Formula  Symmetry  System  experimental value  Method  Remark  Result
AgVOF₄  P2₁/c  -  -  the Bethe-Salpeter equation for an X-ray absorption spectrum (on r2SCAN's bands)  -  O K-edge XANES first-peak cross section (BSE) 4.76 Mb
AgZnInSe₃  I4̄2d  start: r²SCAN, carriers: electrons  -  G₀W₀@r2SCAN  -  me* (G0W0, lightest direction) 0.11 m_0; G0W0 electron effective mass along the heaviest direction 0.12 m_0; assured conduction-band density of states effective mass in the G0W0 approximation 0.11 m_0; Nv*K* (electrons, G_0W_0) 0.9; assured n-type complexity factor calculated with G0W0 0.9
Ruddlesden-Popper Ca₃Ti₂O₇  -  -  -  Boltzmann equation in r2SCAN  -  relative coherence contribution to the lattice thermal conductivity at 300 K (BTE, r2SCAN) 31.91 %; lattice thermal conductivity anisotropy ratio κ_max/κ_min at 300 K (BTE, r2SCAN) 1.09; lowest directional κL at 300 K (r2SCAN) 3.32 W/mK; average phonon linewidth-to-frequency ratio at 300 K from the Boltzmann transport equation with r2SCAN 3.78 %; isotropic average of the lattice thermal conductivity tensor at 300 K (Boltzmann transport, r2SCAN meta-GGA) 3.50 W/mK
Hf₇TiO₁₆  P1  -  -  crystal optics for second-harmonic generation (r2SCAN's bands, shifted to HSE06's gap)  -  min. phase-matched λ2ω 453 nm; birefringence at 1064 nm 0.053; walk-off angle ρ for the best phase-matched direction at 1064 nm 0.4 deg
bcc gold  -  -  Au (Fm-3m): volume = 16.88 Å³/atom (293 K, diffraction)  r2SCAN meta-GGA  -  average volume per atom 17.6 Å3/atom
chalcopyrite magnesium germanium phosphide  -  -  -  phonons at Γ and the response to a field (r2SCAN+rVV10)  -  static relative permittivity supplied to AMSET 10.6; effective energy of the polar optical phonons 49 meV
Pt₆AuZn₅  Immm  -  -  r2SCAN meta-GGA  -  calculated VBM–CBM gap 0.00 eV
chalcopyrite cadmium silicon arsenide  -  -  -  time-dependent r2SCAN  -  main EELS peak energy (TDDFT) 15.7 eV
Bi₂CuFeO₆  P2₁/c  -  -  r2SCAN+U  -  shear modulus μ 71 GPa; Young's modulus E 188 GPa
Ag₆Si₂O₇ (silver pyrosilicate)  P2/c  -  -  a photodiode's simulation (drift-diffusion, with HSE06's gap and AMSET on r2SCAN's bands)  -  photodiode cut-off frequency 1.10 GHz; bandwidth-efficiency product 1.10 GHz; J_sat 55.5 A/cm²; quantum efficiency at a wavelength of 355 nm 100 %
Cr₅B₃ (213) surface  I4/mcm  NM calculation  Cr5B3 (I4/mcm): work function = 2.72 eV (extrapolated to 0 K from linear high-temperature dependence)  r2SCAN meta-GGA  -  work function Φ 4.71 eV
Hg2WO4  C2/c  (010) surface  -  r2SCAN+U  -  ionization potential 7.07 eV
ZrO₂ (zirconia)  Pca2₁  -  ZrO2 (tetragonal, P42/nmc): linear thermal expansion coefficient = 11.4 10⁻⁶/K (along c, yttria-stabilised)  r2SCAN, quasi-harmonic to first order  -  thermal expansion coefficient along the c axis at 300 K calculated with r2SCAN 6.9 10⁻⁶/K
Y₄In₄O₁₁  P1  -  -  HSE06 hybrid DFT  -  calculated VBM–CBM gap 2.32 eV
Cd₃Te₂S  Imm2  carriers: holes  -  PBEsol, with HSE06's band energies  -  weighted hole mobility μ(m*_DOS/me)^(3/2) 36 cm2/V·s; τm (holes) 24 fs; abs(S) at nh = 10¹⁸ cm⁻³ (same model) 400 uV/K; m*_DOS,h (HSE06 bands) 0.50 m_0
Gd2SnI2  P-3m1  temperature: 300  -  Boltzmann equation in the hybrid HSE06+D3  without scattering by electrons or spins, k-mesh untested  HSE06-BTE ⟨κl⟩ at 300 K 3.66 W/mK; HSE06 Boltzmann-transport lattice thermal conductivity κl along the poorest-conducting direction at 300 K 1.21 W/mK; HSE06 Boltzmann-transport lattice thermal conductivity anisotropy (highest/lowest direction) at 300 K 4.04
NaCd₂InS₄  Cm  -  -  HSE06 hybrid DFT  -  formation enthalpy -0.85 eV atom⁻¹
Sc₃CoSi₂  Pnma  -  -  r2SCAN, from the optical spectrum  -  ωp,intra 1.45 eV
Mg₃MoO₆  R3  -  -  Boltzmann equation in r2SCAN  -  relative coherence contribution to the lattice thermal conductivity at 600 K (BTE, r2SCAN) 23.52 %; lattice thermal conductivity anisotropy ratio κ_max/κ_min at 600 K (BTE, r2SCAN) 1.13; lowest principal lattice thermal conductivity at 600 K from the phonon Boltzmann equation with r2SCAN force constants 3.15 W/mK; average phonon linewidth-to-frequency ratio at 600 K from the Boltzmann transport equation with r2SCAN 4.67 %; orientationally averaged κ_lat at 600 K from r2SCAN 3.43 W/mK
NbReSi  Ima2  -  -  r2SCAN meta-GGA  -  width of the photon-energy range with indefinite permittivity 0.00 eV; chroma C* 3; lightness L* 80; redness (a*) -2; b* (yellowness/blueness) 2; lowest principal plasma energy 1.56 eV
In₂S (indium(I) sulfide)  R3̄m  (101̄1) slab  -  r2SCAN+rVV10  -  work function Φ 3.81 eV
Ba₃BiRuIrO₉  Cc  -  -  r2SCAN meta-GGA  -  calculated VBM–CBM gap 0.39 eV
Y4Pd3Al16  P4/mmm  -  -  r2SCAN, for the best-conducting or the mean polarisation  above a zero of ε1 at 0.61 eV that is too damped to count  lowest plasmon excitation energy (polarization-averaged or polarized along the best-conducting direction) 15.41 eV
SrCaSi₄  P3̄m1  -  -  r2SCAN meta-GGA  -  spin polarization of the current (negative for minority spin) 0.00 %; minimum plasma frequency over all directions 2.33 eV; maximum plasma frequency over all directions 3.14 eV; product of bulk resistivity and electron mean free path 41.1 10⁻¹⁶ Ω m²; resistivity–mean free path product along the most favorable axis 34.7 10⁻¹⁶ Ω m²; ρλ along the worst axis 65.0 10⁻¹⁶ Ω m²
ZnBeO₂  I4̄2d  -  -  HSE06 hybrid DFT  -  average volume per atom 9.0 Å3/atom
CuZnGaSe₃  Cm  -  -  HSE06 hybrid DFT  -  a-axis lattice thermal conductivity at 300 K (BTE, HSE06) 6.69 W/mK; HSE06 phonon thermal conductivity in the b direction at 300 K from Boltzmann transport theory 7.56 W/mK; lattice thermal conductivity along the c axis at 300 K (BTE, HSE06) 6.19 W/mK; MFP below which phonons contribute 50% of κ_lat at 300 K (HSE06, BTE) 119.1 nm; direction-averaged LTC in the isotopically pure limit at 300 K (phonon BTE at the HSE06 level) 6.98 W/mK; relative weight of the four-phonon channel in the scattering of phonons that carry heat, from HSE06-based Boltzmann transport at 300 K 13.0 %
CaWO₄ (calcium tungstate)  I4₁/a  -  thermal conductivity = 4.6 W/(m K) (single crystal)  Boltzmann equation in r2SCAN  -  relative coherence contribution to the lattice thermal conductivity at 300 K (BTE, r2SCAN) 12.74 %; lattice thermal conductivity anisotropy ratio κ_max/κ_min at 300 K (BTE, r2SCAN) 1.10; lowest directional κL at 300 K (r2SCAN) 2.65 W/mK; average phonon linewidth-to-frequency ratio at 300 K from the Boltzmann transport equation with r2SCAN 2.76 %; isotropic average of the lattice thermal conductivity tensor at 300 K (Boltzmann transport, r2SCAN meta-GGA) 2.84 W/mK
Nb₆GaC₄  P6₃/mmc  -  -  r2SCAN meta-GGA  -  calculated VBM–CBM gap 0.00 eV
ecandrewsite (zinc metatitanate)  -  carriers: electrons  -  HSE06 hybrid DFT  -  HSE06 minimum same-k energy spacing from the lowest conduction band to the next near the conduction band minimum (up to 5 eV) 0.09 eV
Ga₂Si₂O₇  P2₁/c  -  -  r2SCAN meta-GGA  -  calculated VBM–CBM gap 4.62 eV
TaNbW  Fmm2  -  TaNbW (bcc, Im-3m): Young's modulus = 316.7 GPa (film, nanoindentation)  r2SCAN+rVV10  -  shear modulus μ 60 GPa; Young's modulus E 165 GPa
Cs₄Re₆S₁₃  C2/c  -  -  an optimally tuned hybrid with spin-orbit coupling  -  calculated VBM–CBM gap 2.43 eV